DFT results

Task: estimate the r2SCAN+D4 result for Ca2Ge (space group Pnma).
Answer: a-axis lattice constant 7.624 Å, length of lattice vector b 4.822 Å and unit cell dimension c 8.995 Å
When Ca2Ge (Pnma) is measured, a = 7.734, b = 4.834, c = 9.069 Å (diffraction, on the paper's own axes).

Task: estimate the PBEsol result for Zr$_{2}$InC MAX phase.
Answer: formation energy per atom -0.78 eV atom⁻¹

Q: What does B3LYP give for monoclinic CuF2 (space group P21/c)?
A: The volume is 12.2 Å3/atom.
In experiments on it, the volume is 11.57 Å³/atom (diffraction).

Task: estimate the HSE06 result for K$_{3}$Cr$_{2}$P$_{3}$S$_{12}$ (space group P2$_{1}$/c, #14) (remark: it relaxed far from the starting structure).
Answer: formation energy per atom -0.88 eV atom⁻¹

Q: What does revPBE give for YRh2 (space group Fd-3m)?
A: The volume is 18.2 Å3/atom.
Experimentally, YRh2 (Fd-3m) has a volume of 17.56 Å³/atom (diffraction).

Q: What does SCAN give for β-gallium(III) selenide (space group Cc, #9)?
A: The formation energy per atom is -0.63 eV atom⁻¹.
Measurements on Ga2Se3 (phase not stated) find a formation enthalpy of -406 kJ/mol (298 K, emf cell).

Q: What does PBEsol give for ScCu$_{2}$ (space group I4/mmm, #139)?
A: The a-axis lattice constant is 3.251 Å and the unit cell dimension c is 8.242 Å.

Q: What does HSE06 give for BaV2O5(SeO3) (space group Pnma)?
A: The computed minimum vertical gap between the valence and conduction bands is 3.36 eV.
Measurements on it find a band gap of 2.13 eV (powder, UV-vis diffuse reflectance).

Task: estimate the r2SCAN0 result for tungsten ditelluride (space group Pmn2$_{1}$, #31).
Answer: formation energy per atom -0.16 eV atom⁻¹
Measurements on it find a formation enthalpy of -38 kJ/mol (single crystal, 298.15 K, fluorine combustion calorimetry).

Q: What does revPBE+D3 give for calcite-type vanadium borate?
A: The a-axis lattice constant is 4.625 Å and the unit cell dimension c is 14.486 Å.
As measured, it has a = 4.573, c = 14.32 Å (diffraction).

Task: estimate the HSE06 result for LaVI$_{5}$O$_{16}$ (space group P2$_{1}$/c, #14).
Answer: computed minimum vertical gap between the valence and conduction bands 3.76 eV

Task: estimate the DD-RSH-CAM with spin-orbit coupling result for antimony sulfobromide (space group Pnma, #62) (at the r2SCAN+rVV10 geometry).
Answer: computed minimum vertical gap between the valence and conduction bands 2.72 eV
Experimentally, it has an optical gap of 2.22 eV (optical absorption).

Q: What does revPBE+D3 give for KBaB5O9 (space group P21/c)?
A: The computed minimum vertical gap between the valence and conduction bands is 5.45 eV.

Q: What does r2SCAN+rVV10 with independent particles and HSE06's gap, where absorption reaches 1 per μm give for CsLu$_{7}$Se$_{11}$ (space group Cmce, #64) (at the r2SCAN+rVV10 geometry) (remark: by direct transitions alone, 0.55 eV above the indirect gap)?
A: The computed opt. band gap is 2.80 eV.

Q: What does rev-vdW-DF2 give for terbium tetraboride (space group P4/mbm, #127)?
A: The formation energy per atom is -0.63 eV atom⁻¹.

Task: estimate the r²SCAN result for rock-salt manganese(II) oxide (space group Fm-3m, #225).
Answer: spin magnetic moment μ$_{S}$ on the manganese atom 4.17 μ_B
In experiments on it, the ordered moment is 4.58 μB (for Mn).

Q: What does revPBE+D3 give for cubic nickel disulfide (remark: D3 may have made this false)?
A: The a-axis lattice constant is 5.528 Å.
In experiments on NiS2 (Pa-3), a = 5.677 Å (pyrite).

Task: estimate the MS2 result for CeAl2 (space group Fd-3m).
Answer: a-axis lattice constant 7.937 Å
In the lab, it shows a = 8.055 Å (cubic Laves, 298 K, X-ray diffraction).

Q: What does r2SCAN0 give for layered LCO?
A: The computed bandgap energy is 5.76 eV.

Q: What does PBE+U give for barium manganese arsenide (space group I4/mmm, #139)?
A: The a-axis lattice constant is 4.280 Å and the unit cell dimension c is 13.703 Å.
Experiment gives it a = 4.169, c = 13.473 Å (tetragonal ThCr2Si2-type, single crystal, 293 K, single-crystal x-ray diffraction).

Q: What does PBE0 give for Zn$_{2}$MoO$_{4}$(TeO$_{3}$) (space group P2$_{1}$, #4)?
A: The computed minimum vertical gap between the valence and conduction bands is 5.63 eV.

Task: estimate the optB88-vdW result for FeSi-type OsSi (space group P213).
Answer: formation energy per atom -0.25 eV atom⁻¹
In experiments on it, the formation enthalpy is -0.338 eV/atom (298 K).

Q: What does r2SCAN+rVV10 give for infinite-layer LaNiO$_{2}$ (remark: in its own antiferromagnetic order)?
A: The net magnetization is 0.00 Bohr magnetons per atom.

Task: estimate the PET-MAD, Reuss's bound at 300 K, on a structure that the potential relaxed and DFT didn't result for CaZn$_{2}$ (space group Imma, #74).
Answer: incompressibility 44 GPa